Computed values

Ru$_6$MoNb [P4/mmm], (001)-plane biaxial strain: +3% / PBE / volume per atom: 15 Å³/atom
diamond-cubic Ge [Fd-3m] / GFN1-xTB (tight binding) / volume per atom: 24 Å³/atom; vs measured: volume 22.63 Å³/atom (diffraction)